compound & symmetry & system & functional & result & experimental value \\
\hline
S5 Te1 V1 W2 & P3m1 & cell parameters taken from W$_2$ZrS$_5$Te & r²SCAN+D3(BJ) & bulk modulus 37 GPa & - \\
Co2Ag2CuIr & C2/m & - & r2SCAN & density of states N(E) averaged over approximately E$_F$ ± 0.4 eV 0.589 states/eV per atom; spin polarisation of the electronic states near the Fermi level -46.68 %; maximum site-projected spin moment 2.153 μB & - \\
CaIrO3 & P6322 & at 4 GPa & HSE06 & density of states N(E) averaged over approximately E$_F$ ± 0.2 eV 0.370 states/eV per atom & - \\
cubic BaPbO$_3$ & - & - & MS-B86bl & atomic volume 16 Å^3/atom & BaPbO3 (C2/m): volume 15.47 Å³/atom (diffraction) \\